First-principles data

orthorhombic perovskite NbRbO₃ was studied in PBEsol, where its density equals 5.595 g cm⁻³, its mean nearest-neighbor separation equals 2.081 Å, its length of lattice vector a equals 3.984 Å, its b equals 5.794 Å, its c equals 5.821 Å and its average of the 12 shortest interatomic distances from the Rb site equals 2.877 Å. Experimentally, it has a = 3.991, b = 5.822, c = 5.864 Å (300 K, diffraction, on the paper's own axes).
Within PBEsol, CSi₇ in No. 8 is found to have a density of 2.522 g cm⁻³, a mean nearest-neighbor separation of 2.128 Å, a length of lattice vector a of 12.13 Å, a b of 3.627 Å, a c of 6.341 Å and a lattice angle β of the conventional cell of 100.1 °.
Sc2LuAlO6 in P-6m2 was studied in r2SCAN, where its density equals 5.392 g cm⁻³, its mean nearest-neighbor separation equals 2.007 Å, its length of lattice vector a equals 3.422 Å, its c equals 11.78 Å and its average of the 5 shortest interatomic distances from the Lu site equals 2.074 Å.
Within PBEsol, LiCaHSnO₄ in No. 4 is found to have a density of 3.881 g cm⁻³, a mean nearest-neighbor separation of 1.708 Å, a length of lattice vector a of 5.498 Å, a b of 6.826 Å, a c of 5.586 Å and a lattice angle β of the conventional cell of 109.6 °.
Ni3Ga in Pm-3m was studied in PBE, where its density equals 8.851 g cm⁻³, its mean nearest-neighbor separation equals 2.536 Å, its length of lattice vector a equals 3.586 Å and its average of the 12 shortest interatomic distances from the Ga site equals 2.536 Å. Experiment gives it a = 3.582 Å (ordered Cu3Au type).
PtNiO2 in R-3m was studied in PBEsol (remark: not the ground state), where its density equals 11.35 g cm⁻³, its mean nearest-neighbor separation equals 1.940 Å, its length of lattice vector a equals 2.846 Å, its c equals 17.89 Å and its average of the 6 shortest interatomic distances from the Ni site equals 1.929 Å.
ordered InP₀.₅Sb₀.₅ in No. 160 was studied in PBEsol, where its density equals 5.319 g cm⁻³, its mean nearest-neighbor separation equals 2.619 Å, its length of lattice vector a equals 4.378 Å, its c equals 21.57 Å and its average of the 4 shortest interatomic distances from the P site equals 2.611 Å.
ordered In₀.₅Ga₀.₅As₀.₅Sb₀.₅ in No. 6 was studied in r2SCAN, where its density equals 5.505 g cm⁻³ and its mean nearest-neighbor separation equals 2.580 Å.
NbHfN₂ in No. 187 was studied in PBE, where its density equals 11.07 g cm⁻³, its mean nearest-neighbor separation equals 2.233 Å, its length of lattice vector a equals 3.053 Å, its c equals 5.566 Å and its average of the 6 shortest interatomic distances from the Nb site equals 2.221 Å.
MoSnCl₄ in No. 10 was studied in rev-vdW-DF2, where its density equals 4.166 g cm⁻³, its mean nearest-neighbor separation equals 2.515 Å, its length of lattice vector a equals 5.747 Å, its b equals 3.286 Å, its c equals 7.774 Å and its lattice angle β of the conventional cell equals 104.6 °.
Within r2SCAN, In₂AlN₃ in No. 9 is found to have a density of 6.058 g cm⁻³, a mean nearest-neighbor separation of 1.980 Å, a length of lattice vector a of 5.844 Å, a b of 10.19 Å, a c of 5.806 Å and a lattice angle β of the conventional cell of 108.8 °.
ordered HgS₀.₅Se₀.₂₅Te₀.₂₅ in No. 156 (P3m1 order with 30% unlike pairs) was studied in PBE, where its density equals 7.339 g cm⁻³, its mean nearest-neighbor separation equals 2.653 Å, its length of lattice vector a equals 4.401 Å and its c equals 28.95 Å.
SnAl2SiO6 in R3 was studied in PBEsol, where its density equals 4.990 g cm⁻³, its mean nearest-neighbor separation equals 1.880 Å, its length of lattice vector a equals 5.011 Å, its c equals 13.62 Å and its average of the 6 shortest interatomic distances from the Si site equals 1.826 Å.
Within PBE, GeSi₂O₆ in No. 5 is found to have a density of 3.038 g cm⁻³, a mean nearest-neighbor separation of 1.645 Å, a length of lattice vector a of 8.808 Å, a b of 5.005 Å, a c of 5.575 Å and a lattice angle β of the conventional cell of 90.68 °.
Within r2SCAN, TiHfSe4 in Imma is found to have a density of 6.184 g cm⁻³, a mean nearest-neighbor separation of 2.594 Å, a length of lattice vector a of 7.335 Å, a b of 7.555 Å, a c of 10.51 Å and an average of the 6 shortest interatomic distances from the Hf site of 2.656 Å.
Within PBEsol, FeMnCr₄B₄ in No. 83 is found to have a density of 6.995 g cm⁻³, a mean nearest-neighbor separation of 2.024 Å, a length of lattice vector a of 5.457 Å, a c of 2.886 Å and an average of the 6 shortest interatomic distances from the Cr site of 2.167 Å.
WK₂Cl₆ in No. 225 (+0.5% biaxial strain in the (001) plane) was studied in r2SCAN, where its density equals 3.364 g cm⁻³, its mean nearest-neighbor separation equals 2.610 Å, its minimum first-shell distance around Cl equals 2.366 Å, its maximum distance from Cl to its first-shell neighbors equals 2.371 Å and its ε⊥ (normal to the (001) plane) equals -0.590 %.
Within PBE, AlYN₂ in No. 115 (Pm order with 67% unlike pairs) is found to have a density of 4.205 g cm⁻³ and a mean nearest-neighbor separation of 2.042 Å.
YGaO₃ in No. 167 was studied in PBE, where its density equals 6.055 g cm⁻³, its mean nearest-neighbor separation equals 2.037 Å, its length of lattice vector a equals 5.486 Å, its c equals 13.05 Å and its average of the 3 shortest interatomic distances from the Y site equals 2.217 Å.
Within PBE, ordered Ba₀.₅Sr₀.₅Mg₂As₂ in No. 164 is found to have a density of 3.898 g cm⁻³, a mean nearest-neighbor separation of 2.828 Å, a length of lattice vector a of 4.480 Å, a c of 15.24 Å and an average of the 4 shortest interatomic distances from the As site of 2.716 Å.
Within PBEsol, HfTa2CN2 in P-3m1 is found to have a density of 14.68 g cm⁻³, a mean nearest-neighbor separation of 2.206 Å, a length of lattice vector a of 3.145 Å, a c of 7.664 Å and an average of the 6 shortest interatomic distances from the Ta site of 2.218 Å.
Pt₂CoFeB₂ in No. 42 was studied in PBEsol, where its density equals 13.72 g cm⁻³, its mean nearest-neighbor separation equals 2.241 Å, its length of lattice vector a equals 4.786 Å, its b equals 7.354 Å, its c equals 7.241 Å and its average of the 15 shortest interatomic distances from the Pt site equals 2.638 Å.
Within PBEsol, CaSnO2 in P4mm is found to have a density of 4.529 g cm⁻³, a mean nearest-neighbor separation of 2.191 Å, a length of lattice vector a of 3.922 Å, a c of 4.548 Å and an average of the 4 shortest interatomic distances from the Ca site of 2.241 Å.
Within PBEsol, InGa2Sb3 in I-4m2 is found to have a density of 5.619 g cm⁻³, a mean nearest-neighbor separation of 2.685 Å, a length of lattice vector a of 4.419 Å, a c of 18.75 Å and an average of the 4 shortest interatomic distances from the Sb site of 2.708 Å.